DFT-r2SCAN gives cubic Li8S3O [Pm-3m] a directional harmonic mean hole mass ⟨1/mh*⟩⁻¹ of 0.828 m_0.

DFT-PBEsol predicts that orthorhombic Ti2NF2Cl [Pmmm] (-3% uniaxial deformation along [010], cell otherwise fixed) has a near-Fermi-level density of states (DOS, window half-width ≈ 0.2 eV) of 0.444 states/eV per atom and a σ (uniaxial, tension positive) of -13.40 GPa.

DFT-PBEsol predicts that orthorhombic BaF2 [Pnma] has a mean atomic volume of 17.5 Å^3/atom. Experimentally, BaF2 (Fm-3m) has a volume of 19.86 Å³/atom (diffraction).

rev-vdW-DF2 gives Nb2WMoSe8 [Pmm2] a mean atomic volume of 21.2 Å^3/atom.

GLLB-SC gives hexagonal ordered Mg0.5Zn0.5Se [P63mc] (+3.6% biaxial strain parallel to (0001)) a computed VBM–CBM gap of 2.48 eV.

PET-MAD-S 1.6 (machine-learned potential) gives CsCl-type IrGa (remark: without LO-TO splitting) a top zone-centre optical mode of 170 1/cm.

DFT (LDA) gives Mo2Co [Fm-3m] (remark: not the ground state) a near-Fermi-level density of states (DOS, window half-width ≈ 0.2 eV) of 1.361 states/eV per atom and an average Fermi velocity of 3.219 10⁵ m/s.

SevenNet-l3i5 (machine-learned potential) predicts that GeSiCSn [P3m1] has a formation energy per atom of 0.36 eV/atom.

DFT-r2SCAN predicts that trigonal ordered ZnS0.5Se0.5 [P3m1] has a directional harmonic mean hole mass ⟨1/mh*⟩⁻¹ of 0.367 m_0.

PET-OMat-S (machine-learned potential) predicts that rhombohedral ordered Sn0.1Si0.4Ge0.5 [R3m] (remark: without LO-TO splitting) has a top zone-centre optical mode of 391 1/cm.

DFT-PBEsol gives trigonal LiSbSe2 [P3m1] (remark: without LO-TO splitting) a top zone-centre optical mode of 220 1/cm.

PBE+rVV10L predicts that tetragonal Sr2AlNbO6 [P4/mmm] (fixed Sr2RuNbO6 cell) has a computed minimum vertical band gap of 1.156 eV.

rev-vdW-DF2 predicts that trigonal Hf3S4Se2 [P-3m1] ((0001) plane strained biaxially by +2%, remaining dimensions unchanged) has a ΔE vs. the undeformed cell of 9.189 meV/atom and a ⟨σ∥⟩ (tension positive) of 3.070 GPa.

HSE06@PBE gives orthorhombic CaCO3 [Pnma] a computed minimum vertical band gap of 7.008 eV.

PET-OMat-S (machine-learned potential) predicts that rhombohedral InGa4AsSb4 [R3m] (-1% biaxial strain parallel to (0001)) has a mean atomic volume of 29.6 Å^3/atom.

DFT-PBEsol predicts that a sheet of MgP2SnS6 (+1.6% biaxial strain in its plane) has a VBM depth below vacuum of 5.78 eV.